Compound  Symmetry  Case  Theory  Volume per atom [Å3/atom]  observed
hafnium titanium vanadium nitride HfTiVN3  P3m1, no. 156  P = 16 GPa  r2SCAN  9.5  -
BaSrTi2O6  Amm2  -  r2SCAN  12.5  -
SnGeSi  P3m1, no. 156  -  GFN1-xTB (tight binding)  26.2  -
27R-SiC  R3m  +2% biaxial strain in the (0001) plane  PET-MAD-S 1.6 (machine-learned potential)  10.7  unstrained SiC (27-layer polytype, R3m): volume 10.34 Å³/atom (diffraction)
AgSbPCl  Amm2  at 4.5 GPa  LDA  19.5  -
wurtzite GaSb  P6_3mc, no. 186  -  vdW-DF-C09  29.3  -
calcium cobalt nickel phosphide CaCoNiP2  I-4m2, no. 119  -  AM05  13.7  -
Ge3Si2  R3m, no. 160  -  PET-OMAD-S (machine-learned potential)  21.5  -